crystal	symmetry	theory	volume per atom [A^3/atom]	expt.
tetragonal Al2Zn3Zr	P4/mmm	r²SCAN	15.9	-
triclinic Ca3N2 (tricalcium dinitride)	P-1	PBEsol	18.5	-
trigonal ordered Mg0.75Zn0.25Te0.25Se0.75	P3m1	r2SCAN+rVV10	26.7	-
V6CN	C2/c	r²SCAN	11.5	-
orthorhombic CuSbSe	Pnma	r²SCAN	24.8	-
orthorhombic AuO3V	Pnma	r²SCAN	20.2	-
triclinic Bi7ILa8O32	P1	HSE06	14.8	-
tetragonal CsSc2Te2	I4/mmm	r²SCAN	34.8	-
orthorhombic dicobalt silicide	-	r²SCAN	10.4	volume 10.89 Å³/atom (diffraction)
MnIrSi2	Fm-3m	r²SCAN	11.8	-
hexagonal NTi2Tl2	P63/mmc	r²SCAN	17.2	-
Ti13Se10S16	P-3m1	r2SCAN+rVV10	20.2	-
hexagonal KPZn	P63/mmc	r²SCAN	24.1	volume 24.48 Å³/atom (diffraction)
rhombohedral Ir3OsS3Sb3Te2	R3	r2SCAN+rVV10	19.5	-
Cs2TiTe3	C2/m	r2SCAN+rVV10	45.0	-
tetragonal GeOSc	P4/nmm	r²SCAN	15.6	-
rhombohedral AuPt3Sb8	R-3	r2SCAN+rVV10	23.2	-
triclinic Bi3F22Sb3	P1	HSEsol	17.0	-
triclinic FO11PW3	P1	HSE06+D3	13.6	-
rhombohedral Mg3TeO6 (magnesium orthotellurate)	R3	r²SCAN	10.6	-
Mg3Zn12GeF32	Cmmm	r2SCAN+rVV10	11.5	-
orthorhombic CsLi2O4SiTl	Ima2	PBEsol	14.5	-
SrNi2Zn3	P4/nmm	r2SCAN+rVV10	18.2	-
monoclinic F4Pb2SZn	Pm	r²SCAN	16.3	-